Computed values

We ran rev-vdW-DF2 on Br2 Mo1 O1 (C2/m) (biaxial ε∥ = +1.2%, (100) plane) and found that its density of states within about 0.2 eV of the Fermi level is 0.417 states/eV per atom, its energy relative to the unstrained cell is 4.871 meV/atom and its mean in-plane stress, positive in tension is 2.976 GPa.

We ran rev-vdW-DF2 on Co4Ni4N (cobalt nickel nitride) (I4/mmm) (+3.6% [001] uniaxial strain, lateral dimensions fixed) and found that its density of states within about 0.2 eV of the Fermi level is 1.466 states/eV per atom, its spin polarisation near the Fermi level is -61.44 % and its largest spin moment on one atom is 1.270 μB.

We ran DFT (PBEsol) on Ba2 Mo2 O5 P1 (P4/mmm) and found that its density of states within about 0.2 eV of the Fermi level is 0.253 states/eV per atom, its shear modulus (Hill average) is 88.24 GPa, its Young's modulus (Hill average) is 225.4 GPa, its elastic constant C11 is 295.4 GPa, its elastic constant C12 is 147.4 GPa and its elastic constant C13 is 71.24 GPa.

When intermetallic Ir5Pd (Pm) (under 4 GPa pressure) is calculated with vdW-DF-cx, the density of states within about 0.2 eV of the Fermi level is 1.283 states/eV per atom.

We ran HSE06 hybrid DFT on Au4Ag2Li3 (C2/m) (on the lattice of Au4Cu2Li3) and found that its density of states within about 0.2 eV of the Fermi level is 0.208 states/eV per atom.

We ran DFT-LDA on V3NbCo2 (P4/mmm) and found that its density of states within about 0.2 eV of the Fermi level is 1.708 states/eV per atom and its largest spin moment on one atom is 0.000 μB.

When intermetallic RuPtCu2Al2 (Fmm2) is calculated with DFT (PBEsol), the density of states within about 0.2 eV of the Fermi level is 0.523 states/eV per atom.

When Co2AlSi2 (cobalt aluminum silicide) (P-3m1) (+1.12% shear deformation between [1-100] and [11-20]) is calculated with DFT (PBEsol), the density of states within about 0.2 eV of the Fermi level is 0.294 states/eV per atom, the energy relative to the unstrained cell is 0.548 meV/atom and the shear stress is 1.302 GPa.

We ran EV93 on intermetallic Ir2Co5 (R-3m) (biaxial ε∥ = +2.25%, (0001) plane) and found that its density of states within about 0.2 eV of the Fermi level is 1.244 states/eV per atom, its spin polarisation near the Fermi level is -46.17 % and its largest spin moment on one atom is 1.841 μB.

When Sc2TiInO6 (scandium titanium indium oxide) (R3) is calculated with DFT (PBEsol), the density of states within about 0.2 eV of the Fermi level is 0.418 states/eV per atom, the spin polarisation near the Fermi level is 66.22 % and the largest spin moment on one atom is 0.621 μB.

We ran HISS on C1 Ge3 Sn4 (P3m1) (+1.8% shear deformation between [0001] and [1-100]) (remark: doubtful) and found that its density of states within about 0.2 eV of the Fermi level is 0.077 states/eV per atom.

We ran optB88-vdW+U+SOC on intermetallic Gd2AgZn (P4/mmm) (biaxial ε∥ = +2%, (001) plane) and found that its density of states within about 0.2 eV of the Fermi level is 0.724 states/eV per atom, its largest spin moment on one atom is 6.976 μB and its largest orbital moment on one atom, in size is 0.004 μB.

When intermetallic ZrAgAl (P-62m) is calculated with OFR2, the density of states within about 0.2 eV of the Fermi level is 0.390 states/eV per atom.

When intermetallic MgTiRh4Zn2 (P4/mmm) is calculated with HSE06 hybrid DFT, the density of states within about 0.2 eV of the Fermi level is 0.291 states/eV per atom.

When γ′-AlCo3 (ferromagnetic alignment) is calculated with r²SCAN+SOC, the density of states within about 0.2 eV of the Fermi level is 0.589 states/eV per atom, the largest spin moment on one atom is 1.495 μB and the largest orbital moment on one atom, in size is 0.058 μB.

We ran v2-sregTM on δ′-Ti2N (I41/amd) (biaxial ε∥ = +1.5%, (110) plane) and found that its density of states within about 0.2 eV of the Fermi level is 0.428 states/eV per atom.

Measurements on unstrained FeAl (Pm-3m) find an ordered moment of 0 μB (for Fe). We ran HSE06 hybrid DFT on B2 FeAl (+2% [110] uniaxial strain, lateral dimensions fixed) (remark: doubtful: the cells may be in different spin or electronic states, so their differences needn't come from the stated change) and found that its density of states within about 0.2 eV of the Fermi level is 0.318 states/eV per atom, its spin polarisation near the Fermi level is -43.52 % and its largest spin moment on one atom is 2.577 μB.

We ran HSE06 hybrid DFT on Sr2Au2Bi (P4/mbm) and found that its density of states within about 0.2 eV of the Fermi level is 0.454 states/eV per atom and its energy relative to the Cmmm structure is 74.31 meV/atom.

When intermetallic Au2GaPb2 (Cmc21) (under uniaxial strain of -2.25% in the [100] direction) is calculated with HISS, the density of states within about 0.2 eV of the Fermi level is 0.236 states/eV per atom.

We ran HISS on intermetallic CuSnBi (R-3m) (under 3 GPa pressure) (remark: doubtful) and found that its density of states within about 0.2 eV of the Fermi level is 0.268 states/eV per atom.

When intermetallic FeRhAl2 (P4/mmm) is calculated with WC, the density of states within about 0.2 eV of the Fermi level is 0.674 states/eV per atom, the mean Fermi velocity is 3.217 10⁵ m/s, the spin polarisation near the Fermi level is -48.60 % and the largest spin moment on one atom is 0.379 μB.

Experimentally, unstrained CrB2 (hexagonal C32 (AlB2-type), P6/mmm) has an ordered moment of 0.5 μB (single crystal, for Cr, neutron scattering). We ran PBEsol+SOC on AlB2-type CrB2 (P6/mmm) (-1.5% biaxial strain in the (0001) plane) and found that its density of states within about 0.2 eV of the Fermi level is 0.732 states/eV per atom, its largest spin moment on one atom is 0.747 μB and its largest orbital moment on one atom, in size is 0.007 μB.

When HfSi2 (hafnium silicide) (P6222) is calculated with HSE06 hybrid DFT, the density of states within about 0.2 eV of the Fermi level is 0.277 states/eV per atom.

When Ag4Cd4Bi (I4/mmm) is calculated with r²SCAN-L, the density of states within about 0.2 eV of the Fermi level is 0.291 states/eV per atom.